Simulation summary

According to DFT-PBE, ZrWTaC₃ [P3m1, trigonal] (remark: doubtful: it includes the strain energy of another functional's geometry) has an E_form of -0.50 eV atom⁻¹.
According to PET-OMAD-S (machine-learned potential), TaMo₂ [I4/mmm, tetragonal] has an E_form of -0.15 eV atom⁻¹.
According to DFT-r2SCAN, Cs₂ClBr [P4/mmm, tetragonal] (-1.5% equibiaxial strain in (001)) has a conduction-band effective mass of 0.47 m₀.
According to DFT-PBEsol, NbCrCN [P3m1, trigonal] (+1% equibiaxial strain in (112̄0)) has a calculated energy gap of 0.00 eV.
According to DFT-PBEsol, PbAl₂ZrO₆ [Imm2, orthorhombic] (-1.5% equibiaxial strain in (010)) has an energy relative to the unstrained structure of 4.875 meV per atom and a mean in-plane normal stress in the tension-positive convention of -4.966 GPa.
At the DFT (LDA) level, Tl₂Ga₂SeTe₃ [Fmm2, orthorhombic] (ε_[100] = +1.5%, uniaxial) shows an average volume per atom of 28.2 Å³/atom.
At the SevenNet-0 (machine-learned potential) level, Ca₂FeSbO₆ [P4/mmm, tetragonal] shows a c11 of 316.0 GPa, a c12 of 88.96 GPa, a c13 of 87.27 GPa, a c33 of 267.4 GPa and a c44 of -63.33 GPa.
According to DFT-PBEsol, HfNbTiN₃ [Imm2, orthorhombic] (lattice parameters set to HfZrTiN₃ values) has a DOS within ~0.2 eV of EF of 0.383 states/eV per atom.
According to DFT-PBE, MoTi2Cr2N5 [R3m] (on the lattice of ZrTi2Cr2N5) has a DOS within ~0.2 eV of EF of 0.391 states/eV per atom, a DOS spin polarization near EF of -26.84 % and a maximum atom-resolved spin moment of 2.488 Bohr magnetons.
At the PW91 level, Li₃PTe₄ [I4̄2m, tetragonal] (remark: doubtful: it includes the strain energy of another functional's geometry) shows an E_form of -0.49 eV atom⁻¹.
According to EAM (force field), NiAg₃ [P4/mmm, tetragonal] has a wavenumber of the lowest-lying optical phonon at the Brillouin zone centre (negative if imaginary) of 84.51 cm^-1.
According to GW (G0W0@PBEsol), aluminum arsenide (under 4 GPa) has a calculated minimum direct band gap of 3.115 eV. When AlAs (zinc blende, F-43m) at ambient pressure is measured, the smallest direct gap is 3.03 eV (300 K).
At the DFT-PBE level, PrNi₄B [P6/mmm, hexagonal] shows a lattice parameter a of 5.070 Å and a c of 6.984 Å. Experimentally, it has a = 5.065 Å (298 K).
At the DFT-r2SCAN level, β-silver telluride (-3% equibiaxial strain in (010)) shows an average volume per atom of 22.5 Å³/atom. Measurements on unstrained Ag2Te (P21/c) find a volume of 22.61 Å³/atom (diffraction).
At the GW (G0W0@PBE) level, InGaO3 [R-3] shows a calculated energy gap of 3.07 eV. Measurements on InGaO3 (β-Ga2O3 type, C2/m) find a band gap of 3.3 eV (approximate).
According to DFT-r2SCAN, lithium niobate [C2/m, monoclinic] (remark: doubtful: it includes the strain energy of another functional's geometry) has an E_form of -2.80 eV atom⁻¹. Experimentally, LiNbO3 (rhombohedral, R3c) has a formation enthalpy of -1342 kJ/mol (powder, 298 K, oxide melt solution calorimetry with thermochemical cycle).
According to DFT-HSE06, quartz (silica) [P3₁21, trigonal] (-2% equibiaxial strain in (0001)) has a calculated minimum direct band gap of 8.059 eV. In experiments on unstrained SiO2 (P42/mnm), the optical gap is 8.75 eV (single crystal, 290 K, optical absorption threshold).
According to vdW-DF2, GeSi₂O₆ [C2, monoclinic] has a conduction-band effective mass of 0.55 m₀.
According to DFT-PBEsol, ZrTi₃Se₈ [P4̄m2, tetragonal] (-1% equibiaxial strain in (100)) has an average volume per atom of 22.0 Å³/atom.
According to DFT-PBE, Cd2HgS2Se [P3m1] (+1.6% biaxial strain in the (0001) plane) (remark: without LO-TO splitting) has a highest phonon wavenumber at q = 0 (without LO–TO splitting) of 263 cm^-1.
At the DFT-r2SCAN level, AlSiGeTaO₈ [I4̄m2, tetragonal] (+0.5% equibiaxial strain in (001)) shows an average volume per atom of 10.1 Å³/atom.
According to MACE-MPA-0 (machine-learned potential), SbBPAs [R3m, rhombohedral] (remark: without LO-TO splitting) has a highest phonon wavenumber at q = 0 (without LO–TO splitting) of 392 cm^-1.
According to GFN1-xTB (tight binding), SnSi6C7 [R3m] (+2% biaxial strain in the (0001) plane) has a hole effective mass mh* harmonically averaged over directions of 1.093 m₀.
At the RPBE level, ScAlN₂ [I4₁/amd, tetragonal] (remark: doubtful: it includes the strain energy of another functional's geometry) shows an E_form of -1.25 eV atom⁻¹.
At the CHGNet 0.3.0 (machine-learned potential) level, PbTiO3 [Pm-3m] (at 20 GPa) shows an average volume per atom of 11.4 Å³/atom. When PbTiO3 (P4mm) at ambient pressure is measured, the volume is 12.66 Å³/atom (90 K, diffraction).
At the rSCAN level, breathing pyrochlore CuInCr₄S₈ shows a maximum atom-resolved spin moment of 2.831 Bohr magnetons. As measured, it has an ordered moment of 2.54 μB (A-site ordered spinel (breathing pyrochlore), for Cr, 2 K, powder neutron diffraction).
At the CHGNet 0.3.0 (machine-learned potential) level, CoAuIn₄ [R3̄m, rhombohedral] (-1.2% equibiaxial strain in (101̄0)) shows an average volume per atom of 21.9 Å³/atom.
At the DFT-PBE level, HfMn₆Sn₆ [P6/mmm, hexagonal] (+1.5% equibiaxial strain in (0001)) shows an out-of-plane strain normal to (0001) of -0.595 %.
At the DFT-PBE level, Co₂Pd [P3̄m1, trigonal] (ε_[0001] = +1.5%, uniaxial) shows a lattice parameter a of 2.620 Å, a c of 6.396 Å, a calculated density of 9.795 g/cc, a nearest-neighbor distance averaged over all atoms of 2.502 Å, a min. Pd–1NN distance of 2.620 Å and a maximum first-shell bond length around palladium of 2.702 Å.
At the DFT-PBE level, Ba₂SrPb₃O₉ [Cmmm, orthorhombic] (remark: doubtful: it includes the strain energy of another functional's geometry) shows an E_form of -1.58 eV atom⁻¹.
According to DFT-PBE, CaZn₂Cu₃ [Cmmm, orthorhombic] (ε_[100] = +1.5%, uniaxial) (remark: doubtful: the k-mesh, or the interpolation on it, may be too coarse) has a DOS within ~0.2 eV of EF of 0.448 states/eV per atom.
At the HSE06@PBE level, SnSiO₄ [P2₁, monoclinic] shows a calculated minimum direct band gap of 4.415 eV.